Formula; Space group; Case; Method; Remark; Result; measured
orthorhombic Hf1 O4 Si1(010) surface; Cmmm; 16.3 Å film; HSE06@PBE; -; IP 8.35 eV; -
hexagonal Al6 Ni1 Ru1(11-20) surface; P-6m2; 8.4 Å film; DFT (LDA); -; surface energy σ 1.40 J m-2; -
orthorhombic Br2 Cd3 Cl2 F2; Fmmm; -; PBEsol+D3(BJ); -; V/N 27.5 Å^3/atom; -
monoclinic S1 Se1 W1; Cm; -; PBE+D3(BJ); -; V/N 18.7 Å^3/atom; -
orthorhombic H4 Hf1 Zr1; Imma; neutral O interstitial, 24-atom cell, from the pure elements; SevenNet-0 (machine-learned potential); -; E_f -3.02 eV; -
monoclinic Al1 As4 Ga1 In3 P1; Cm; -; DFT (LDA); doubtful: it includes the strain energy of another functional's geometry; mixing energy relative to Ga4AlPAs4 and In4AlPAs4 in the Imm2 structure 4.141 meV/atom; -
orthorhombic Ge1 Sn1(100) surface; Pmna; 6.4 Å film, hydrogen-capped; PET-MAD-S 1.6 (machine-learned potential); -; surface formation energy with respect to the bulk and H2 molecules 0.453 J m-2; -
MgZnO2; Pmn21; (100) surface, 8.3 Å film; PBE+D3(BJ); -; IP 5.63 eV; -
KCu3S2; C2/m; -; PET-OMAD-S (machine-learned potential); -; V/N 17.2 Å^3/atom; volume 18.23 Å³/atom (diffraction)
w-BN; P63mc; (11-20) surface, 12.8 Å film; DFT-PBE; -; calculated band gap 4.03 eV; bulk BN (hexagonal, P63/mmc): band gap 6.4 eV (approximate)
hexagonal Co6 Nb1 Ta1; P-6m2; neutral vacant Co site (site 1 of 2), 24-atom cell; DFT-PBEsol; -; mean density of states in a window of roughly ±0.4 eV centred on EF 1.136 states/eV per atom; -
body-centered cubic Tl(111) surface; -; 12.6 Å film; DFT-PBE; doubtful; mean density of states in a window of roughly ±0.2 eV centred on EF 0.498 states/eV per atom; -
rhombohedral S2 Te1 Zn3; R3; -; DFT-PBEsol; -; E_form -0.63 eV/atom; -
InGaAlSb2As; C2; -; revPBE+D3(BJ); doubtful: it includes the strain energy of another functional's geometry; E_form -0.07 eV/atom; -
As1 Ge1 Se1; -; neutral vacant Ge site (site 1 of 2) in a sheet, 24-atom cell; HSEsol; -; electron affinity 4.12 eV; -
rutile TiO2; P42/mnm; -; DFT-PBE; -; "a-axis lattice constant 4.647 Å; lattice constant c 2.968 Å; mass density 4.139 g/cm³; mean nearest-neighbour distance 1.960 Å; separation of the closest pair of atoms 1.960 Å"; a = 4.6, c = 2.94 Å (rutile type), density 4.25 g/cm³ (rutile, synthetic)